Simulation summary

[the study of a defect (r2SCAN, against HSE06's band edges)] strontium platinum oxide Sr2PtO4 in Pbam, no. 55, silver dopant on a strontium site (Ag_{Sr}): defect formation energy (DFE) with E_F at the center of the band gap, under defect-favoring growth conditions = 0.09 eV
[r2SCAN meta-GGA] nickel aluminum silicide Ni3Al2Si3 in Pmmn, no. 59, (102)-oriented surface, ISPIN = 1: surface formation energy = 1.56 J/m^2
[r2SCAN meta-GGA] Na3CuCdMo3O12 in Ia-3, no. 206: calculated density = 4.44 g/cc, signed distance to the hull of all other phases (positive above) = 43 meV/atom, cohesive energy (E_coh) = 4.91 eV atom⁻¹
[r2SCAN+U] MgCrO4 in Cmcm: total magnetic moment per atom = 0.00 μ_B/atom
[r2SCAN+rVV10] cesium rubidium cadmium chloride CsRbCd2Cl6 in Pmn21, no. 31, (100)-oriented surface: surface formation energy = 0.33 J/m^2
[r2SCAN meta-GGA] tantalum manganese cobalt antimonide TaMn2Co3Sb3 in Imm2, no. 44: heat of formation = -0.23 eV atom⁻¹
[r2SCAN+rVV10] cadmium hafnium nitride CdHfN2 in R-3m, no. 166: volume = 12.6 A^3/atom
[r2SCAN meta-GGA] scandium titanium oxide Sc2Ti3O9 in C2/c, no. 15: modulus of elasticity in shear = 81 GPa, modulus of elasticity in tension = 213 GPa
[r2SCAN meta-GGA] strontium silver rhenium oxide Sr2AgReO6 in P21/c, no. 14: volume = 14.0 A^3/atom
[r2SCAN meta-GGA] RbBiSiO5(100) in Pna21, no. 33, on: anion: H adsorption energy at an anion site = -2.18 eV
[r2SCAN+rVV10] Ag3ZnO4 in R-3m: modulus of elasticity in shear = 14 GPa, modulus of elasticity in tension = 39 GPa
[r2SCAN meta-GGA] Co-Pt compound CoPt in I41/amd, no. 141: heat of formation = -0.10 eV atom⁻¹; vs experimental value: CoPt (P4/mmm): formation enthalpy -25 kJ/mol, or -0.13 eV/atom (thermochemical compilation)